Simulation summary

PtTi3N2 [P63/mmc] | DFT (r2SCAN) | shear modulus G: 115 GPa | E-modulus: 298 GPa
ZnAl2Se4 [I-4] | r²SCAN+rVV10 | bulk modulus B: 48 GPa [measured: bulk modulus 43.7 GPa (defect chalcopyrite, second-order Birch-Murnaghan fit, high-pressure X-ray diffraction)]
Mg2ZnTe3 [Cc] | r²SCAN+rVV10 | average volume per atom: 31.6 Å3/atom
CuIn3P2Te2 [P-4m2] | r²SCAN+rVV10 | formation energy from the elements: -0.33 eV atom⁻¹
CaMoO3 [Pnma], (010) surface plane, on: anion | r²SCAN+U | adsorption energy of atomic hydrogen on a surface anion: -0.86 eV
HeNb4Co6Si2 [Amm2], no spin | DFT (r2SCAN) | formation energy from the elements: -0.03 eV atom⁻¹
Sr5Nb5O17 [Immm] | DFT-PBEsol | formation energy from the elements: -3.00 eV atom⁻¹
B20 cobalt monosilicide [P213] | DFT (LDA) | bulk modulus B: 256 GPa [measured: bulk modulus 207 GPa]
RbErTe4 [P4/nbm] | DFT (r2SCAN) | shear modulus G: 18 GPa | E-modulus: 44 GPa
YPdAg [Cmcm], (130) surface plane | DFT (r2SCAN) | surface energy: 1.03 J/m²
Er3Rh7P4 [C2/m], (112) surface plane | the study of adsorption in HSE06+D4 (starting from r²SCAN's structures) | E_ads(H) from HSE06+D4: -1.25 eV | CO adsorption energy (HSE06+D4): -2.44 eV | hydrogen adsorption energy minus CO adsorption energy from HSE06 with the D4 dispersion correction: 1.19 eV
CuSi2 [Fm-3m] | DFT (r2SCAN) | net spin moment: 0.00 μ_B/atom
Hf3MnFe8 [P3m1], (11-20) surface plane | DFT (r2SCAN) | surface energy: 2.51 J/m²
Zr2MnFe3 [R-3m], (11-23) surface | DFT (r2SCAN) | surface energy: 2.29 J/m²
CaIn2P2 [P63/mmc], start: r²SCAN | G0W0@r²SCAN | G0W0-corrected r2SCAN minimum direct band gap: 1.34 eV | direct QP gap minus fundamental QP gap (G_0W_0 from r2SCAN): 0.08 eV
orthorhombic lanthanum yttriate [Pnma] | TASK | calculated TASK lowest direct band gap minus fundamental band gap: 0.06 eV
CuAsSe [Pnma], (100) surface plane | DFT (r2SCAN) | hydrogen adsorption energy calculated with the r²SCAN functional: 0.32 eV | chlorine adsorption energy calculated with the r²SCAN functional: -0.17 eV | difference in adsorption energies (H minus Cl) at the r²SCAN level: 0.49 eV
Au2Bi [Fd-3m] | r²SCAN+rVV10 | average volume per atom: 21.2 Å3/atom [measured: volume 20.87 Å³/atom (diffraction)]
HgGe2O5 [P-1] | hybrid DFT (HSE06) | calculated band gap: 2.66 eV
ordered ZnTe0.75Se0.25 [P-43m], hydrogen in an interstitial position (H_i) | the study of a defect (r²SCAN+rVV10, against HSE06's band edges) | mid-gap defect formation energy in the most favourable chemical-potential limit: 2.13 eV
K2(NO2)(NO3) [P1] | DFT (r2SCAN) | mass density: 2.06 g/cc | energy above the convex hull of competing phases: 17 meV atom⁻¹ | cohesive energy: 3.84 eV atom⁻¹
lithium cyanide [Pnma] | r²SCAN+rVV10 | mass density: 1.18 g/cc | energy above the convex hull of competing phases: 324 meV atom⁻¹ | cohesive energy: 5.03 eV atom⁻¹ [measured: density 1.025 g/cm³ (orthorhombic)]
KIn5Se8 [C2/m] | r²SCAN+rVV10 | shear modulus G: 17 GPa | E-modulus: 45 GPa
YB [R-3m], (01-18) surface plane | DFT (r2SCAN) | electron work function: 2.87 eV